Calculated properties

AuBr (P42/ncm), +0.8% biaxial strain in the (001) plane
functional: PBE+D3(BJ)
volume: 27.4 Å³ per atom
lab value: unstrained AuBr (P42/ncm): volume 28.02 Å³/atom (diffraction)

rock-salt lutetium monoselenide (Fm3̄m, cubic)
functional: PBEsol
volume: 21.4 Å³ per atom
lab value: volume 21.67 Å³/atom (diffraction)

fluorite-type purple gold, +0.5% uniaxial strain along [111]
functional: PET-OMAD-S (machine-learned potential)
volume: 18.1 Å³ per atom
lab value: unstrained AuAl2 (Fm-3m): volume 18.00 Å³/atom (diffraction)

cubic platinum monosilicide (F4̄3m, cubic)
functional: PBEsol
volume: 19.4 Å³ per atom
lab value: PtSi (Pnma): volume 14.79 Å³/atom (diffraction)

orthorhombic barium dibromide
functional: PBEsol
volume: 32.8 Å³ per atom
lab value: volume 33.90 Å³/atom (diffraction)

WTiO4 (Cmmm)
functional: PET-OMat-S (machine-learned potential)
remark: doubtful: it relaxed to a cell whose proportions differ from the given one's by over 8%
volume: 11.5 Å³ per atom

wurtzite aluminium nitride (P6₃mc, hexagonal)
functional: PBE+D4
volume: 10.4 Å³ per atom
lab value: volume 10.43 Å³/atom (diffraction)

rhombohedral ordered Sn₀.₅Ge₀.₂₅Si₀.₂₅ (R3m, rhombohedral), -1% uniaxial strain along [0001]
functional: GFN1-xTB (tight binding)
volume: 27.7 Å³ per atom

trigonal ordered CdS₀.₂₅Se₀.₂₅Te₀.₅ (P3m1, trigonal), -1% uniaxial strain along [0001]
functional: MACE-MPA-0 (machine-learned potential)
volume: 32.4 Å³ per atom

hexagonal Be₂TaVC₂ (P6̄m2, hexagonal), -0.75% biaxial strain in the (10-10) plane
functional: PET-OMat-S (machine-learned potential)
volume: 8.6 Å³ per atom

hexagonal ordered Sn₀.₅Ge₀.₅ (P6₃mc, hexagonal), at 6 GPa
functional: revPBE
volume: 27.6 Å³ per atom

trigonal Hf₅NbC₂N₄ (P3̄m1, trigonal)
functional: MACE-MPA-0 (machine-learned potential)
volume: 11.7 Å³ per atom

rutile (titania), -0.75% biaxial strain in the (001) plane
functional: PBE
volume: 10.6 Å³ per atom
lab value: unstrained TiO2 (P42/mnm): volume 10.38 Å³/atom (diffraction)

rhombohedral NiAl₅ (R3̄c, rhombohedral)
functional: MACE-MPA-0 (machine-learned potential)
volume: 14.7 Å³ per atom

hexagonal lanthanum oxysulphide
functional: PBE+D3(BJ)
volume: 19.6 Å³ per atom
lab value: volume 19.70 Å³/atom (diffraction)

hexagonal NbWMo₂S₈ (P6̄m2, hexagonal)
functional: PBE+D3(BJ)
volume: 17.6 Å³ per atom